Computed values

1. monoclinic C14H14I6Sn (No. 9), at 3 GPa: r²SCAN lattice parameter a 12.52 Å, unit cell dimension b 11.68 Å, lattice parameter c 13.50 Å, mass per unit volume 3.583 g/cm^3, mean distance to the closest neighbouring atom 1.429 Å, minimum first-shell distance around Sn 2.749 Å; vs experiment: C14H14I6Sn (Cc): a = 13.016, c = 14.512 Å (300 K, powder diffraction, on the paper's own axes)
2. hexagonal Pt2Si3 (No. 194), biaxially strained by +2% in the (10-10) plane: r²SCAN electronic DOS in a window of about ±0.2 eV centered on the Fermi energy 0.268 states/eV per atom, half-trace of the in-plane stress tensor (compression negative) 5.178 GPa
3. hexagonal HfPo (No. 194): WC elastic stiffness coefficient c13 65.51 GPa, elastic stiffness coefficient c33 174.4 GPa, elastic stiffness coefficient c44 62.62 GPa, Poisson's ratio (Voigt–Reuss–Hill average) 0.255, polycrystalline longitudinal sound velocity 3.539 km s⁻¹, polycrystalline transverse sound velocity 2.031 km s⁻¹
4. rhombohedral Sr2NI (No. 166): HSE06 mass per unit volume 4.874 g/cm^3, mean distance to the closest neighbouring atom 2.856 Å, lattice parameter a 4.002 Å, lattice parameter c 23.30 Å, mean distance between the nitrogen site and the 6 closest atoms 2.656 Å; vs experiment: a = 4.005, c = 23.055 Å (150 K, diffraction)
5. tetragonal Ge5S2Se3 (No. 139): PET-MAD-S 1.6 (machine-learned potential) E_f -0.14 eV/atom
6. tetragonal CrCoPt2 (No. 123), biaxially strained by +1.5% in the (001) plane: MACE-MPA-0 (machine-learned potential) volume per atom 14.2 Å³/atom; vs experiment: unstrained CrCoPt2 (P4/mmm): volume 13.66 Å³/atom (diffraction)
7. hexagonal Ta2Nb2MoP5 (No. 187), -2.25% uniaxial deformation along [11-20]: BEEF-vdW electronic DOS in a window of about ±0.4 eV centered on the Fermi energy 0.310 states/eV per atom
8. tetragonal SrLa3Mg4 (No. 123): PET-OMat-S (machine-learned potential) volume per atom 32.4 Å³/atom
9. orthorhombic Y2ScInN4 (No. 25): TASK me* 0.34 m_e
10. monoclinic Cu3AgZn (No. 15): r²SCAN mass per unit volume 9.254 g/cm^3, mean distance to the closest neighbouring atom 2.582 Å, lattice parameter a 4.544 Å, unit cell dimension b 13.31 Å, lattice parameter c 4.554 Å, β angle of the conventional unit cell 108.4 °
11. UH2O4 (Cmce): r²SCAN (remark: without LO-TO splitting) highest phonon wavenumber at q = 0 (without LO–TO splitting) 3524 cm^-1
12. ZrVSnSe6 (P3m1): rev-vdW-DF2 E_f -0.75 eV/atom